compound; symmetry; system; functional; calculated smallest direct gap [eV]; measured
trigonal In5AlP4As2; #156; -; DFT (PBEsol); 0.416; -
orthorhombic ZrGeO4; #65; -; DFT (PBE); 1.154; -
tetragonal ordered Hf0.5Zr0.5O2; #88; -; DFT (PBE); 4.324; -
rhombohedral Ga2AlB3N6; #146; under an applied pressure of 3 GPa; HSE06@PBE; 2.970; -
trigonal GaY3N4; #156; -; mBJ; 2.095; -
monoclinic InGaS3; #12; biaxially strained by +1% in the (001) plane, cell otherwise fixed; GLLB-SC; 1.874; unstrained InGaS3 (P61): band gap = 2.73 eV (imaging spectroscopic ellipsometry)
rhombohedral AgPO3; #160; -; PBE0@PBE; 4.329; -
trigonal ordered In0.5Ga0.5S; #156; -; r²SCAN+D3(BJ); 1.486; -
zinc-blende SiGe; F-43m; +2% uniaxial strain along [111]; r2SCAN meta-GGA; 1.798; -
cubic AlGe2TaO6; #225; under an applied pressure of 5 GPa; DFT (PBEsol); 1.988; -
NaAgSe; P4/nmm; -; B3LYP; 1.362; -
MgS2; R-3m; -; DFT (PBE); 1.018; -
monoclinic CdHgZn2S4; #8; -; LAK; 1.634; -
wurtzite BeO; -; +1% axial strain in the [11-20] direction; GW (G₀W₀@PBE); 10.29; unstrained BeO (P63mc): band gap = 10.6 eV
monoclinic In2AlGaAs4; #6; +0.5% axial strain in the [100] direction; DFT (PBEsol); 0.199; -
tetragonal KLaSn2O6; #123; (110) plane strained biaxially by +1%; HSE06@PBE; 3.872; -